Calculated properties

Pd2HfGa (space group Fm-3m)
functional: SCAN
unit-cell parameter a: 6.337 Å

Ca$_{4}$Al$_{6}$WO$_{16}$ (space group I$\bar{4}$3m, cubic)
functional: HSEsol
unit-cell parameter a: 9.317 Å
expt.: a = 9.29 Å (diffraction)

rock-salt TmTe (space group Fm-3m), 4f electrons in the valence
functional: BLYP
unit-cell parameter a: 6.456 Å
expt.: a = 6.346 Å (NaCl type, 298 K)

Na$_{2}$Zn$_{3}$(SeO$_{3}$)$_{4}$ (space group C2/c, monoclinic)
functional: r²SCAN0
unit-cell parameter a: 12.179 Å
lattice parameter b: 6.684 Å
lattice parameter c: 14.484 Å
β angle: 90.09 °

rhombohedral dibismuth tritelluride
functional: MS2
unit-cell parameter a: 4.368 Å
lattice parameter c: 31.734 Å
expt.: a = 4.35 Å

NaCeP$_{2}$Se$_{6}$ (space group P2$_{1}$/c, monoclinic)
functional: revPBE
unit-cell parameter a: 12.983 Å
lattice parameter b: 7.932 Å
lattice parameter c: 11.985 Å
β angle: 113.76 °

chalcopyrite AgFeSe$_{2}$
functional: revTPSS
unit-cell parameter a: 5.897 Å
lattice parameter c: 10.794 Å

CsGdCdSe$_{3}$ (space group Cmcm, orthorhombic)
functional: optB86b-vdW
unit-cell parameter a: 4.285 Å
lattice parameter b: 15.783 Å
lattice parameter c: 11.129 Å
expt.: a = 4.278, b = 15.832, c = 11.155 Å (153 K, diffraction, on the paper's own axes)